Computed values

Compound  Symmetry  Case  Method  Remark  Result  measured
Ca2Zn3S4Se  I-4m2  -  MACE-MPA-0+D3(BJ) (machine-learned potential)  -  formation energy from the elements -1.21 eV/atom  -
Al2PAs  C2/m  -  PBEsol  -  lowest zone-center optical phonon frequency (negative if imaginary) 59.14 cm⁻¹; average lattice thermal conductivity at 300 K 25.14 W/(m·K); average κL at 300 K (isotopically pure) 25.14 W/(m·K)  -
Mg2H2O3  P-3m1  ε = -3% along [11-20], all other strain components zero  HSE06+D3  -  ⟨dNN⟩ 1.424 Å; smallest first-neighbour distance of oxygen 0.956 Å; distance from oxygen to the furthest atom in its first coordination sphere 2.142 Å  -
Mg2Cd4TeSSe4  C2/m  -2.25% biaxial strain in the (001) plane  HSE06  -  cell volume per atom 22.0 Å³/atom  -
SrCd2Bi2  C2/m  on the lattice of SrZn2Bi2  BEEF-vdW  -  average DOS within approximately ±0.2 eV of the Fermi level 0.037 states/eV per atom  -
Ti2NbC  C2/m  -  PBEsol  -  K0 160 GPa  -
ZnHgSe2  Cm  -  PBEsol  -  G_Hill 20.03 GPa; polycrystalline Young's modulus (Hill) 53.81 GPa; highest Γ-point phonon frequency of the simulation cell 214.6 cm⁻¹; Hill-averaged Poisson ratio 0.343; isotropic aggregate VP 3.479 km/s; shear sound speed (polycrystalline) 1.699 km/s  -
Zr2Ir  I4/mcm  shear strain of +3% between the [100] and [001] directions  r2SCAN  -  ⟨dNN⟩ 2.774 Å; smallest first-neighbour distance of zirconium 2.774 Å; distance from zirconium to the furthest atom in its first coordination sphere 3.735 Å  -
CsRbOsO2F4  Cm  under biaxial strain of -3% in the (001) plane  PBEsol  doubtful  mean electronic dielectric constant ε∞ 2.763; static refractive index n(0) averaged over directions 1.662  -
BiAlSe3  R3m  -  HSE06+D3  -  calculated bandgap energy 1.26 eV  -
NBrCl  P-1  +2.4% biaxial strain in the (100) plane  HSE06+D3  -  distance from chlorine to the furthest atom in its first coordination sphere 2.372 Å  -
Sr2CuO2Br  R-3m  -  r2SCAN  -  cell volume per atom 22.4 Å³/atom  volume = 22.21 Å³/atom (diffraction)
Sn2Ge3  C2/m  -  PET-OMAD-S (machine-learned potential)  metallic, and in good metals electrons carry most of the heat; the lattice part leaves out scattering by electrons, so may be too high  average lattice thermal conductivity at 300 K 9.259 W/(m·K); average κL at 300 K (isotopically pure) 9.629 W/(m·K)  -
Ti6O  P-31m  +2.4% uniaxial strain parallel to [0001]  PET-OMat-S (machine-learned potential)  -  cell volume per atom 15.5 Å³/atom  unstrained Ti6O (P-31m): volume = 15.43 Å³/atom (diffraction)
YNaSSe  Cmmm  -  r2SCAN  -  cell volume per atom 24.0 Å³/atom  -
Ni3In2Ge  P6/mmm  on the lattice of Ni3In2Sn  r2SCAN  without LO-TO splitting  ω_max(Γ) 248 cm⁻¹  -
GaAuBi2  R3m  under an applied pressure of 1.5 GPa  HSE06  -  average DOS within approximately ±0.2 eV of the Fermi level 0.417 states/eV per atom; mean Fermi velocity ⟨vF⟩ 6.834 10⁵ m/s  -
AlSbO4  P2/c  -  DD-RSH-CAM+SOC  -  calculated bandgap energy 5.91 eV  -
WVGe2Si2  Cm  -  r2SCAN  -  electrical resistivity at 300 K 18.6 μΩ-cm  -
Bi2Se2Te  Immm  -  PBEsol  -  cell volume per atom 33.4 Å³/atom  Bi2Se2Te (R-3m): volume = 29.43 Å³/atom (diffraction)
BaPdSnSi2  I4mm  -  PET-OMAD-S (machine-learned potential)  -  G_Hill 34.86 GPa; polycrystalline Young's modulus (Hill) 90.36 GPa; elastic tensor component C11 112.9 GPa; elastic tensor component C12 58.51 GPa; elastic tensor component C13 53.21 GPa; elastic tensor component C33 108.9 GPa  -
A15 Nb3Sb  -  -  PET-OMAD-S (machine-learned potential)  -  isotropic aggregate VP 5.467 km/s; shear sound speed (polycrystalline) 2.995 km/s; θD^el 379.5 K  Debye temperature = 345 K (by calorimetry)
MnCoPtNi  Pmmm  +1.5% biaxial strain in the (001) plane, other dimensions held  MVS  -  average DOS within approximately ±0.2 eV of the Fermi level 0.936 states/eV per atom; mean Fermi velocity ⟨vF⟩ 3.211 10⁵ m/s; spin polarization around the Fermi energy -66.99 %; maximum atom-resolved spin moment 3.719 μB  -
orthorhombic ZnSnN2  Pna21  -  PET-MAD-S 1.6 (machine-learned potential)  -  formation energy from the elements -0.14 eV/atom  -